1. tetragonal Ir₁₂Co₂Ru (space group #87): PET-OMat-S (machine-learned potential) mean atomic volume 14 Å³/atom
2. monoclinic C₄H₁₂Br₄CuN₂ (space group #15): r2SCAN+SOC net magnetization 0.0 Bohr magnetons per atom
3. C10H20MgO12 (space group P-1), at 1 GPa: optB88-vdW (remark: doubtful) harmonic average of the effective mass of holes over crystal directions 4.107 mₑ
4. orthorhombic Ba₃SSe₂ (space group #71): vdW-DF-C09 (remark: doubtful) average electron effective mass 0.39 mₑ
5. tetragonal HfPd₈ (space group #139), +2% uniaxial deformation along [001]: DFT-r2SCAN electronic density of states near the Fermi level (within about 0.2 eV) 0.902 states/eV per atom, energy difference ΔE with respect to the unstrained lattice 1.878 meV per atom, uniaxial stress (tension positive) 1.788 GPa
6. cubic AuCu (space group #221), -2.4% equibiaxial strain in (001): AM05 (remark: doubtful: the k-mesh, or the interpolation on it, may be too coarse) energy difference ΔE with respect to the unstrained lattice -1.944 meV per atom
7. orthorhombic La₂RhPdB₂N₂ (space group #21): DFT-PBEsol (remark: doubtful: it relaxed to a cell whose proportions differ from the given one's by over 8%) mean atomic volume 14 Å³/atom
8. α-oxygen (O), -4.5% equibiaxial strain in (100), other strain components zero: rVV10+SOC net magnetization 1.0 Bohr magnetons per atom
9. hexagonal BaCaNH (space group #186), +1.2% uniaxial deformation along [0001]: DFT-r2SCAN energy difference ΔE with respect to the unstrained lattice 0.361 meV per atom, uniaxial stress (tension positive) 0.837 GPa
10. rhombohedral ZnPbO₃ (space group #155): SevenNet-l3i5 (machine-learned potential) formation energy per atom -1.0 eV/atom
11. monoclinic Fe₉CoPt₂ (space group #12), +4.5% equibiaxial strain in (001), other strain components zero: DFT-PBEsol net magnetization 2.3 Bohr magnetons per atom
12. SnBr2 (space group Pnma): DFT-HSE06 calculated min. direct gap 3.173 eV [measured: band gap 3.4 eV (powder, 300 K, diffuse reflectance)]
13. Cu2MnHfS4 (space group I-42m), +2% biaxial strain in the (010) plane, other dimensions held: DFT-HSE06 calculated bandgap energy 2.7 eV
14. tetragonal ordered Si₀.₁₂₅Ge₀.₈₇₅ (space group #115): DFT-r2SCAN calculated min. direct gap 0.738 eV
15. monoclinic InAlBSb₃ (space group #8), Cm site ordering, fraction of unlike pairs = 57%: DFT-r2SCAN (remark: doubtful: it includes the strain energy of another functional's geometry) formation energy per atom 0.1 eV/atom
16. tetragonal GdAgOSe (space group #129): PBEsol+SOC harmonic average of the effective mass of holes over crystal directions 0.336 mₑ, maximum spin magnetic moment on a single atom 6.728 μB, largest magnitude of the atomic orbital moment μ_L 0.025 μB
17. RbKAgP (space group P21/m): DFT (LDA) calculated min. direct gap 1.129 eV
18. hexagonal Pu₂Co (space group #189): rVV10 electronic density of states near the Fermi level (within about 0.2 eV) 3.363 states/eV per atom, spin polarization near the Fermi level 71.48 %, maximum spin magnetic moment on a single atom 4.767 μB
19. monoclinic CdBi₂S₄ (space group #12): DFT-PBEsol mean atomic volume 24 Å³/atom
20. Zr8In4Zn3Ga (space group I4/mmm): DFT-r2SCAN formation energy per atom -0.4 eV/atom
21. orthorhombic HfNb₂Pd₁₅Si₃ (space group #65): DFT-r2SCAN mean atomic volume 15 Å³/atom
22. triclinic C₁₄H₂₀MnN₂S₁₀ (space group #2): optB88-vdW (remark: doubtful) harmonic average of the effective mass of holes over crystal directions 2.632 mₑ
23. hexagonal LiAgC₂ (space group #187), -1.5% equibiaxial strain in (0001): DFT-PBEsol average electron effective mass 0.29 mₑ
24. monoclinic ordered Cd₀.₂₅Zn₀.₅Hg₀.₂₅Se₀.₇₅Te₀.₂₅ (space group #8), Cm site ordering, fraction of unlike pairs = 50%: DFT-PBEsol energy relative to the Cm ordering with 67% unlike pairs 6.927 meV per atom